Calculated properties

Tersoff (force field) run on 19H-SiC finished: volume = 10.1 A^3/atom; vs experiment: volume = 10.34 Å³/atom (diffraction)